Calculated properties

formula  symmetry  case  functional  remark  result  measured
GaAl7As4Sb4  R3, No. 146  neutral Al-site vacancy (site 1 of 3), 32-atom cell  DFT-r2SCAN  -  mean radial displacement of the defect's first coordination shell (positive outward) -0.160 Å; largest displacement magnitude among host-lattice atoms 0.451 Å  -
Sr2H3B5O11  C2, No. 5  neutral B-site vacancy (site 1 of 3), 42-atom cell, from the pure elements  r2SCAN+D3(BJ)  doubtful: it includes the strain energy of another functional's geometry  defect formation enthalpy ΔH_f 10.99 eV  -
GaAl2N2As  P1, No. 1  neutral N-site vacancy (next to 3 Al and 1 Ga), 24-atom cell, from the pure elements  DFT-PBEsol  -  defect formation enthalpy ΔH_f 3.75 eV  -
Ag5Zn2Ga4  C2/m, No. 12  (110)-oriented surface, 9.0 Å film  DFT-HSE06  -  calculated E_g 0.00 eV  -
GaPb7S4Te4  P1, No. 1  middle pair  DFT-PBEsol  -  minimum distance between the two gallium atoms 4.537 Å  -
NbS  P-3m1, No. 164  Pb substituting for Nb, 1 in 18  DFT-r2SCAN  -  DOS near E_F (about ±0.4 eV) 0.556 states/eV per atom  -
Ba3SrNb2O9  P-3m1, No. 164  Lu substituting for Nb, 1 in 4  DFT-PBEsol  -  total magnetic moment per cell 1.982 μB; maximum atom-resolved spin moment 0.470 μB  -
Np2Pd2In  P4/mbm  -  DFT-PBEsol  not the ground state  DOS near E_F (about ±0.2 eV) 3.415 states/eV per atom; electron spin polarization in an energy window around E_F 84.38 %; maximum atom-resolved spin moment 3.418 μB  -
LaFe2Si  R3m, No. 160  neutral Si-site vacancy, 32-atom cell  DFT-PBEsol  -  DOS near E_F (about ±0.4 eV) 0.909 states/eV per atom; electron spin polarization in an energy window around E_F 6.52 %; maximum atom-resolved spin moment 1.390 μB  -
pyrochlore Sc2Si2O7  -  -  DFT-r2SCAN  -  a-axis lattice constant 9.301 Å  a = 9.287 Å (powder, X-ray diffraction)
Mn3Ge  P63/mmc, No. 194  -  MACE-MPA-0 (machine-learned potential)  -  volume 11.9 A^3/atom  -
Cd7HgSe7Te  Cm, No. 8  neutral Se-site vacancy (site 7 of 7), 32-atom cell, from the pure elements  DFT-HSE06  doubtful: it includes the strain energy of another functional's geometry  defect formation enthalpy ΔH_f 3.12 eV  -
FeIr6Pt  P4/mmm, No. 123  neutral Ir-site vacancy (next to 8 Ir and 4 Pt), 32-atom cell  DFT-r2SCAN  -  DOS near E_F (about ±0.4 eV) 1.002 states/eV per atom; electron spin polarization in an energy window around E_F 9.88 %; total magnetic moment per cell 12.83 μB; maximum atom-resolved spin moment 3.233 μB  -
YPt2Ni3  P6/mmm, No. 191  neutral Ni-on-Pt antisite defect, 36-atom cell, from the pure elements  DFT-r2SCAN  doubtful  defect formation enthalpy ΔH_f 0.84 eV  -
Au6Cu2Ga  C2/m, No. 12  neutral Cu-site vacancy, 36-atom cell, from the pure elements  DFT-r2SCAN  -  defect formation enthalpy ΔH_f 0.21 eV  -
V2AuS4  Imm2  (110) surface, 12.3 Å film  rMS-RPBEl  -  electron affinity 4.56 eV  -
Sc4GeO8  C2/m, No. 12  (100)-oriented surface, 15.1 Å film  DFT-PBEsol  -  surface energy γ 1.17 J m⁻²  -
YLu3As2SbBi  Pm, No. 6  -  PET-OMat-S (machine-learned potential)  -  transverse wave speed c_T in a polycrystalline solid 2.131 km s⁻¹; θ_D^el 236.6 K  -
SrY2O4  Cmcm, No. 63  Na substituting for Sr, 1 in 4  DFT-r2SCAN  -  substitution energy E_sub 4.86 eV  -
TiVW  P4/nmm, No. 129  (100)-oriented surface, 6.2 Å film  DFT (LDA)  doubtful: it includes the strain energy of another functional's geometry  surface energy γ 3.11 J m⁻²  -
orthorhombic YNiO3  -  (100)-oriented surface, 11.0 Å film  DFT-r2SCAN  -  magnetic moment 0.20 μ_B/atom  -
CoAl12  Im-3, No. 204  -  MACE-MPA-0 (machine-learned potential)  -  lowest optical-branch frequency at the BZ center (negative for an imaginary mode) 103.7 cm^-1  -
La3Pd5Si  C2/m  Ag substituting for Pd (12-fold site), 1 in 20  DFT-PBEsol  -  substitution energy E_sub 0.96 eV  -
RuIr2Co2  -  (0001) film, about 10 Å thick (on the ordered crystal's own axes)  DFT-r2SCAN  doubtful: the cell isn't fully relaxed  DOS near E_F (about ±0.2 eV) 1.178 states/eV per atom; electron spin polarization in an energy window around E_F -3.20 %; maximum atom-resolved spin moment 2.188 μB  -